{"compound": "La₃LiS₇Sn", "space_group": "P6₃, #173", "method": "r2SCAN shifted to the HSE06 gap", "direct optical absorption onset E_onset at 1 μm⁻¹ [eV]": 3.46, "calculated E_onset − Eg [eV]": 0.37, "direct optical absorption onset E_onset at 10 μm⁻¹ [eV]": 3.60, "direct contribution to the absorption coefficient at 589 nm [per μm]": 0.00, "ideal solar cell efficiency for a 0.5 μm thick absorber with direct absorption only [%]": 1.3}
{"compound": "In₃Sn₃Sr₂", "space_group": "Pmmm, #47", "method": "r²SCAN", "Vzz(Sr) [×10²¹ V/m²]": 0.97, "EFG asymmetry parameter η at the Sr site": 0.38, "absolute value of the nuclear quadrupole coupling constant of strontium [MHz]": 7.18, "highest nuclear quadrupole resonance frequency of strontium [MHz]": 1.18}
{"compound": "In₂Mg₈Pd", "space_group": "Immm, #71", "method": "r²SCAN", "abs. cross section per particle volume (small sphere in water, 400–700 nm) [μm²/μm³]": 8.9, "abs. cross section per particle volume (small sphere in water, 700–1350 nm) [μm²/μm³]": 3.5}
{"compound": "Na₅O₁₄V₇", "space_group": "P1, #1", "method": "r2SCAN+U", "shortest V–O bond length [angstrom]": 1.85, "shortest Na–O bond length [angstrom]": 2.32}
{"compound": "Ag₄Sn₄Sr₃", "space_group": "Immm, #71", "method": "r²SCAN", "mean Bader atomic volume of strontium [Å³]": 21.2, "mean Bader atomic volume of silver [Å³]": 27.1, "mean Bader atomic volume of tin [Å³]": 33.2}
{"compound": "HfInRh", "space_group": "Cmcm, #63", "method": "r²SCAN", "mean net atomic charge of Hf from Bader analysis [e]": 1.62, "mean net atomic charge of Rh from Bader analysis [e]": -1.57, "mean net atomic charge of In from Bader analysis [e]": -0.05}
{"compound": "AlHfZn", "space_group": "P6̄m2, #187", "method": "r²SCAN", "intraband plasma frequency [eV]": 4.31, "Fermi velocity vF (rms) [×10⁵ m/s]": 6.31, "ρ0λ product [×10⁻¹⁶ Ω m²]": 17.2, "ħω_p,min [eV]": 3.23, "largest principal plasma frequency [eV]": 5.91, "product of bulk resistivity and mean free path (ρ0λ) along the optimal axis [×10⁻¹⁶ Ω m²]": 9.68}
{"compound": "Bi₂CaF₈", "space_group": "I4/mmm, #139", "method": "r²SCAN", "hydrostatic pressure coefficient of the energy gap [meV/GPa]": 10.2, "calculated dE_g/d ln V [eV]": -0.67, "calculated logarithmic volume derivative of the minimum direct bandgap [eV]": -1.69, "incompressibility K [GPa]": 66.3}
{"compound": "KSi (potassium monosilicide)", "space_group": "P4̄3n, #218", "method": "r²SCAN", "second-order elastic constant C11 [GPa]": 33.6, "second-order elastic constant C12 [GPa]": 9.9, "second-order elastic constant C44 [GPa]": 8.4}
{"compound": "CFrNO", "space_group": "Ima2, #46", "method": "r²SCAN", "second-order elastic constant C44 [GPa]": 7.8, "second-order elastic constant C55 [GPa]": 5.1, "second-order elastic constant C66 [GPa]": 6.5}
{"compound": "C₅H₈BrCuF₂NO₂", "space_group": "P2₁/m, #11", "method": "r2SCAN+rVV10", "shortest C–Br bond length [angstrom]": 1.89}
{"compound": "Al₄MnNi₅", "space_group": "P4/mmm, #123", "method": "r²SCAN", "second-order elastic constant C11 [GPa]": 213, "second-order elastic constant C12 [GPa]": 147, "second-order elastic constant C13 [GPa]": 155, "second-order elastic constant C33 [GPa]": 201, "second-order elastic constant C44 [GPa]": 133, "second-order elastic constant C66 [GPa]": 131}
{"compound": "Ba₄O₁₂Pd₃Th", "space_group": "R3̄m, #166", "method": "r²SCAN", "effective hole mass parallel to the ab plane [m_0]": 5.5, "hole mass parallel to the c-axis [m_0]": 3.3}
{"compound": "La₃Ni₂O₈Sr", "space_group": "Amm2, #38", "method": "r2SCAN+U", "shortest Ni–O bond length [angstrom]": 1.87, "shortest La–O bond length [angstrom]": 2.33, "shortest Sr–O bond length [angstrom]": 2.47}
{"compound": "BiPd₁₅Sn₄", "space_group": "P4/mmm, #123", "method": "r²SCAN", "worst-axis ρ0λ [×10⁻¹⁶ Ω m²]": 64.2}
{"compound": "NiScZn", "space_group": "Cmcm, #63", "method": "r²SCAN", "ħω_p (intraband, unscreened) [eV]": 4.82, "lowest principal unscreened plasma frequency [eV]": 4.28, "lowest bulk plasmon energy [eV]": 13.58, "−ε′/ε″ (633 nm)": 0.23, "total solar absorptance of an opaque surface [%]": 39, "visible light transmission (VLT) through a 10 nm film [%]": 30}
{"compound": "GaMgSrZn₂", "space_group": "Imm2, #44", "method": "r²SCAN", "mean net atomic charge of Sr from Bader analysis [e]": 1.35, "mean net atomic charge of Mg from Bader analysis [e]": 1.40, "mean net atomic charge of Zn from Bader analysis [e]": -0.76, "mean net atomic charge of Ga from Bader analysis [e]": -1.24}
{"compound": "Ta₅VW₂", "space_group": "I4/mmm, #139", "method": "r²SCAN", "mean Bader atomic volume of tantalum [Å³]": 16.9, "mean Bader atomic volume of vanadium [Å³]": 12.7, "mean Bader atomic volume of tungsten [Å³]": 19.4}
{"compound": "BiHgI", "space_group": "C2/m", "method": "r2SCAN+rVV10", "mean atomic volume [Å3/atom]": 35.8}
{"compound": "La2Mg3Cu9", "space_group": "C222", "method": "r²SCAN", "calculated band-gap energy [eV]": 0.00}
{"compound": "Ca2CoWO6", "space_group": "R3", "method": "r2SCAN+U", "second-order elastic constant C11 [GPa]": 264, "second-order elastic constant C12 [GPa]": 134, "second-order elastic constant C13 [GPa]": 87.2, "second-order elastic constant C33 [GPa]": 143, "second-order elastic constant C44 [GPa]": 58.2, "second-order elastic constant C14 [GPa]": 4.9}
{"compound": "K3ThF7", "space_group": "Cm", "method": "HSE", "calculated band-gap energy [eV]": 8.17}
{"compound": "AgCdGaTe₃", "space_group": "Cm, #8", "method": "r2SCAN+rVV10", "second-order elastic constant C11 [GPa]": 75.6, "second-order elastic constant C12 [GPa]": 30.1, "second-order elastic constant C13 [GPa]": 35.9, "second-order elastic constant C22 [GPa]": 67.0, "second-order elastic constant C23 [GPa]": 36.7, "second-order elastic constant C33 [GPa]": 67.7}
{"compound": "FeTiIrO6", "space_group": "P-31c", "method": "r2SCAN+U", "n(O 2p) per atom summed over filled states": 4.9, "band center ε_2p − EF of occupied O states [eV]": -4.18}
{"compound": "AlAuCu₄", "space_group": "C2/m, #12", "method": "r²SCAN", "real part of the dielectric function at 633 nm": -13, "Im(ε) at 633 nm": 6.1}
{"compound": "CsLaMnS₃", "space_group": "Cmcm, #63", "method": "r2SCAN+rVV10", "Vzz(Cs) [×10²¹ V/m²]": 3.83, "EFG asymmetry parameter η at the Cs site": 0.67, "absolute value of the nuclear quadrupole coupling constant of cesium [MHz]": 0.317, "highest nuclear quadrupole resonance frequency of cesium [MHz]": 0.065, "Vzz(La) [×10²¹ V/m²]": 9.27, "EFG asymmetry parameter η at the La site": 0.22}
{"compound": "HfMgRh₄Sc₂", "space_group": "R3̄m, #166", "method": "r²SCAN", "second-order elastic constant C11 [GPa]": 248, "second-order elastic constant C12 [GPa]": 108, "second-order elastic constant C13 [GPa]": 110, "second-order elastic constant C33 [GPa]": 248, "second-order elastic constant C44 [GPa]": 70.7, "second-order elastic constant C14 [GPa]": 4.1}
{"compound": "C18H18N4NiO6", "space_group": "P-1", "method": "r2SCAN+rVV10", "mean atomic volume [Å3/atom]": 9.2, "observed": "volume 9.58 Å³/atom (295 K, diffraction)"}
{"compound": "Mo₂NaO₈Tl₃", "space_group": "P3̄m1, #164", "method": "r²SCAN", "mean net atomic charge of Na from Bader analysis [e]": 0.90, "mean net atomic charge of Tl from Bader analysis [e]": 0.81, "mean net atomic charge of Mo from Bader analysis [e]": 2.66, "mean net atomic charge of O from Bader analysis [e]": -1.08}
{"compound": "FrPt2Te3", "space_group": "R-3m", "method": "r2SCAN+rVV10", "formation energy relative to the convex hull [meV atom⁻¹]": 0.0, "density [g/cm3]": 8.30, "formation energy E_f calculated with spin–orbit coupling (SOC) [eV/atom]": -0.631}
{"compound": "Ag₅AsSe₄", "space_group": "P1, #1", "method": "r2SCAN+rVV10", "m* of holes at 9° from the normal to (100) [m_0]": 0.44, "effective hole mass along a direction 9 degrees from the crystallographic b axis [m_0]": 1.2, "mh at 2° to the (001) plane normal [m_0]": 11}
{"compound": "Al₅In", "space_group": "C2/m, #12", "method": "r²SCAN", "Vzz(In) [×10²¹ V/m²]": -2.39, "EFG asymmetry parameter η at the In site": 0.08, "absolute value of the nuclear quadrupole coupling constant of indium [MHz]": 44.6, "highest nuclear quadrupole resonance frequency of indium [MHz]": 7.43}